DFT results

HSE06 run on La2Ni4P3 in I-4m2, (100) surface, 3.9 Å film finished: DOS within ~0.2 eV of E_F = 0.630 states/eV per atom
r2SCAN+rVV10 run on MgZrN₂(1 1 0) surface in I4₁/amd, 11.0 Å thick film finished: surface energy per unit area = 3.0 J/m²
r2SCAN run on Cs₃TaO₄(1 0 0) surface in I-42m, 9.2 Å thick film finished: ionisation energy = 4.6 eV
PBEsol run on BaGdO₃(10-10) surface in R-3c, 5.3 Å thick film finished: net magnetic moment μ = 1.2 μB/atom
r2SCAN run on PdIn(0 0 1) surface in P2₁3, 10.4 Å thick film (remark: doubtful) finished: DOS within ~0.2 eV of E_F = 0.323 states/eV per atom
PBEsol run on Cs₂AuCdO(0 1 0) surface in P2₁/m, 9.7 Å thick film finished: calculated direct band gap = 0.495 eV
PBEsol run on Zn2SiO4-V in Imma, As substituting for O (site 1 of 4), 1 in 16 (remark: doubtful) finished: total spin magnetic moment of the cell = 0.500 Bohr magnetons, largest on-site spin moment = 0.177 Bohr magnetons
PBEsol run on ScZr₄In₅ in P4/mmm finished: E_form = -0.4 eV atom⁻¹
PET-OMat-S (machine-learned potential) run on CeRuSiH(1 0 0) surface in P4/nmm, 8.3 Å thick film finished: surface energy per unit area = 1.5 J/m²
PBEsol run on Mn₂Pt₆Ni in Fmmm (remark: not the ground state) finished: net magnetic moment μ = 0.9 μB/atom
HSE06 run on Pb₂CdSeTe₂(11-20) surface in P3m1, 10.9 Å thick film finished: calculated direct band gap = 1.581 eV
HSE06 run on titanite-type CaAlSiO₄F finished: cell parameter a = 6.460 angstrom, b-axis lattice constant = 8.497 angstrom, lattice constant c = 6.958 angstrom [experiment: a = 6.435 Å (single crystal, single-crystal synchrotron XRD, on the paper's own axes)]
PBEsol run on Ag₂Cu in P3m1, point defect Au_Ag (site 6 of 6), 1 of 24 replaced finished: DOS within ~0.4 eV of E_F = 0.272 states/eV per atom
HSE06 run on Fe₂Pd₃Ni(1 0 0) surface in C2/m, 15.8 Å thick film finished: net magnetic moment μ = 1.5 μB/atom
HSE06 run on Mg₃Pt₂PdGa₃(10-10) surface in P-62m, 6.0 Å thick film (remark: doubtful) finished: DOS within ~0.2 eV of E_F = 0.484 states/eV per atom
BEEF-vdW run on Sr2Ag4GaSn3 in C222, Ba substituting for Sr, 1 in 6 finished: energy of substitution = -0.2 eV
rVV10 run on ZrMoS₂Te₂ in Cm, point defect Ta_Zr, Ta doping level: 16.7% finished: DOS within ~0.4 eV of E_F = 0.658 states/eV per atom
HSE06 run on Mo6Cr7 in R-3m finished: calculated energy band gap = 0.0 eV
PBEsol run on Nb₅Ga₂Sb in I4/mcm, point defect V_Nb⁰ (4-fold site), supercell size: 32 atoms, reference: pure elements finished: formation energy E_f = 2.8 eV
r2SCAN+rVV10 run on Mn₂CoAl in F-43m, point defect Re_Co, 1 of 8 replaced (remark: doubtful) finished: energy of substitution = 0.4 eV
OFR2 run on PdAl₂ in Fm-3m, point defect Pb_Pd, 1 of 16 replaced (remark: doubtful: it includes the strain energy of another functional's geometry) finished: energy of substitution = 2.6 eV
LDA run on AgRhF₄ in C2/c finished: calculated largest eigenvalue gap in the neighborhood of the Fermi level = 1.021 eV, calculated HOMO-LUMO gap = 1.021 eV
HSE06 run on Ru2AgCu3 in Amm2, (010) surface, 3.8 Å film finished: calculated energy band gap = 0.0 eV
DD-RSH-CAM run on Pb₈S₆SeTe in P2/m finished: calculated largest eigenvalue gap in the neighborhood of the Fermi level = 0.530 eV, calculated HOMO-LUMO gap = 0.530 eV